Benchmark for C3H3AgN2 (Pbca)

Volume: calculated: r2SCAN+rVV10 10.77 Å³/atom | measured: 11.54 Å³/atom (293 K, diffraction)